Li3AcI6 (space group C2) by r2SCAN+rVV10 -> atomic volume 35.5 Å³ per atom
KInS2 (space group I4/mcm) by HSEsol -> theoretical Eg 3.25 eV
Mn2FeO6 (space group P2_1/c) by r2SCAN+U -> ΔHf -1.63 eV per atom
SrCoS2 (space group Cmcm) by r2SCAN+rVV10 -> maximum local moment m_max 2.14 μB, magnetic polarization J 0.00 T, energy of the lowest non-ferromagnetic order relative to the ferromagnetic state -219 meV per magnetic atom
Na6P4O10·4H2O (space group P-1) by r2SCAN -> ΔHf -1.77 eV per atom
La2CoScO6 (space group P21/c) by PBE -> net magnetization 0.00 μB/atom
Li2Ba2Pt13Ga2 (space group C2/m), treated as non-magnetic by r2SCAN -> ρ 14.61 g cm⁻³, atomization energy per atom 5.15 eV per atom, N(EF) 0.498 per eV per atom
CrB-type strontium monogermanide by r2SCAN -> ρ 4.62 g cm⁻³, energy relative to competing phases -48 meV per atom, atomization energy per atom 3.56 eV per atom, N(EF) 0.26 per eV per atom
potassium hexaiodotellurate(IV) (K2TeI6) (space group Fm-3m) by r2SCAN -> theoretical Eg 1.49 eV [observed: K2TeI6 (P21/c): optical gap 1.38 eV (optical)]
AlSe (space group P63/mmc), no spin by r2SCAN+rVV10 -> ΔHf -0.82 eV per atom
RbPdAuCl4 (space group P2_1/c) by r2SCAN -> net magnetization 0.00 μB/atom
PbBrF (space group P4/nmm) by HSE06 -> theoretical Eg 3.59 eV
Ti3VC2N2 (space group R-3m) by r2SCAN -> atomic volume 9.5 Å³ per atom
TiVP2 (space group Pnnm) by r2SCAN -> theoretical Eg 0.00 eV
CeIrPtB (space group P3212) by PBE -> bulk modulus 164 GPa
4H-SrMnO3 (space group P63/mmc) by r2SCAN+rVV10 -> maximum local moment m_max 2.37 μB, magnetic polarization J 0.00 T, energy of the lowest non-ferromagnetic order relative to the ferromagnetic state -110 meV per magnetic atom [observed: SrMnO3 (cubic perovskite, Pm-3m): ordered moment 2.6 μB (for Mn)]
chalcopyrite CGSe by DD-r2SCANH with spin-orbit coupling -> theoretical Eg 1.20 eV [observed: band gap 1.7 eV (chalcopyrite, direct)]
α-chromium(III) oxyhydroxide (space group R3m) by r2SCAN+U -> bulk modulus 125 GPa [observed: CrO(OH) (Pmn21): bulk modulus 191 GPa (300 K, synchrotron X-ray diffraction to 6.2 GPa)]
LiIrPbH6 (space group F-43m) by r2SCAN -> ρ 7.03 g cm⁻³, energy relative to competing phases 9 meV per atom, atomization energy per atom 3.03 eV per atom
BaPbSiO3(SeO3) (space group P1) by HSE06 with spin-orbit coupling -> HSE06 band-gap energy (SOC included) 4.62 eV, HSE06 spin-splitting energy ΔE at the VBM 3 meV, HSE06 valence-band-edge Rashba constant 0.09 eV Å, single-axis spin fraction at the valence band edge in HSE06 99 %, overall proportion of VBM spin polarization along one axis from HSE06 99 %, CBM spin splitting (HSE06) 42 meV
CoScO3 (space group Pnma) by r2SCAN+U -> ΔHf -2.54 eV per atom
CsBaBi (space group P-62m) by r2SCAN -> ρ 5.30 g cm⁻³, energy relative to competing phases 88 meV per atom, atomization energy per atom 2.50 eV per atom
SiAsH (space group P3m1) by r2SCAN+rVV10 -> ρ 2.98 g cm⁻³, atomization energy per atom 3.44 eV per atom
YTiS3 (space group Pnma) by r2SCAN+rVV10 -> ρ 3.95 g cm⁻³, atomization energy per atom 5.71 eV per atom, N(EF) 0.151 per eV per atom